Calculated properties

Calculations on the (112̄0) surface of molybdenum dinitride (P6̄m2) (t_film = 14.4 Å) with DFT-r2SCAN yield a mean distance to the nearest neighbour of 1.602 Å, a distance between the film's outermost nuclei of 13.02 Å and a shortest distance between two atoms of 1.314 Å.
Calculations on a lead atom occupying a gallium lattice site in LaPd₄Ga (Cmmm) (substitution level 1/6) with DFT-PBEsol yield a substitution energy of 1.41 eV.
Calculations on Pd₂In₃ (P3̄m1) with MACE-MPA-0 (machine-learned potential) yield a formation energy of -0.48 eV per atom. In the lab, Pd2In3 (P-3m1) shows a formation enthalpy of -276.1 kJ/mol (powder, 320 K, tin solution calorimetry).
Calculations on ScIn2Al2N5 (Cm) with RPA@r2SCAN yield a formation energy of -0.93 eV per atom.
With DFT-r2SCAN, we obtain for the (10-11) surface of HfV6Ge6 (P6/mmm) (7.8 Å film) a work function of 4.45 eV.
Calculations on the (11-20) surface of LiMnIrO6 (P312) (5.0 Å film) with r2SCAN+rVV10 yield an electron affinity of 6.20 eV.
With DFT-HSE06, we obtain for the (100) surface of Cu2GeS3 (Imm2) (7.5 Å film) (remark: doubtful: it includes the strain energy of another functional's geometry) a surface energy of 0.32 J/m².
Calculations on a neutral Ti vacancy (8-fold site) in Ti3IrCo2 (P4/mmm) (24-atom cell) with DFT-PBEsol (remark: doubtful: a label or description may not fit the structure that was computed) yield a net spin moment of the cell of 3.085 μB.